## Ge4Si (space group C2/m), (100) surface, 11.5 Å film, hydrogen-capped
HSE06@PBE results
computed smallest valence-to-conduction band gap at the same k-point: 1.773 eV
observed: Si0.2Ge0.8 (hexagonal (lonsdaleite, 2H) random alloy, P63/mmc): band gap = 0.57 eV (nanostructure, 4 K, photoluminescence)

## Pt4GeSi (space group C2/m), (010) surface, 4.0 Å film
DFT (PBE) results
WF: 5.23 eV

## Sn3SeTe2 (space group C2/m, No. 12)
DFT (PBEsol) results
heat of formation: -0.33 eV/atom

## Cd5S3SeTe (space group R3m)
DFT (PBEsol) results
cell volume per atom: 27.1 Å³/atom

## Sn3GeO8 (space group Immm), As substituting for O (site 3 of 3), 1 in 16
DFT (PBEsol) results
a: 6.346 Å
length of lattice vector b: 6.741 Å
c-axis length: 6.967 Å
average nearest-neighbor distance at the 3-coordinate dopant site: 2.232 Å
atomic volume change ΔΩ/Ω0: 8.406 %

## indium gallium aluminum oxide (In2GaAlO6) (space group R3, No. 146)
HSE06@PBE results
computed widest band gap in the vicinity of the Fermi level: 3.449 eV
computed energy separation between the highest filled and lowest empty states: 3.449 eV

## wurtzite gallium arsenide (space group P63mc, No. 186)
HSE06@PBE results
computed smallest valence-to-conduction band gap at the same k-point: 1.390 eV
observed: GaAs (cubic, F-43m): band gap = 1.35 eV

## rock-salt CaTe (space group Fm-3m)
DFT (PBEsol) results
cell volume per atom: 31.2 Å³/atom
observed: volume = 31.93 Å³/atom (diffraction)

## Sn2SO3 (space group R-3m), neutral Sn interstitial, 24-atom cell
DFT (r2SCAN) results
maximum host-atom displacement: 0.515 Å

## alpha-Sn (space group Fd-3m)
PET-OMat-S (machine-learned potential) results
cell volume per atom: 36.8 Å³/atom
observed: volume = 34.19 Å³/atom (diffraction)

## α-gallium(III) oxide(0001) slab (space group R-3c, No. 167), 4.5 Å film
DFT (PBEsol) results
surface energy σ: 1.20 J m-2

## LaCoSi (space group P4/nmm), (100) surface, 8.0 Å film
DFT-LDA results
remark: doubtful: it includes the strain energy of another functional's geometry
surface energy σ: 1.41 J m-2

## SnSi3 (space group C2), neutral Sn interstitial, 32-atom cell
DFT (r2SCAN) results
density of electronic states g(E) within roughly 0.4 eV on either side of the Fermi level: 0.212 states/eV per atom

## B2 rhodium aluminide (space group Pm-3m, No. 221)
DFT (PBE) results
heat of formation: -1.05 eV/atom
observed: formation enthalpy = -212.7 kJ/mol (powder, direct synthesis calorimetry)

## Sn3GeSe8 (space group P-3m1, No. 164), vanadium substituting for tin (site 1 of 2), 1 in 9
PBE+D3(BJ) results
remark: doubtful: the moment doesn't fit the electron count, so bands are partly filled on this k-mesh
net μ_spin per cell: 1.297 Bohr magnetons
maximum site-projected spin moment: 1.028 Bohr magnetons

## Cs2GeCl6 (space group Fm-3m), (111) surface, 22.8 Å film
LAK results
EA: 4.14 eV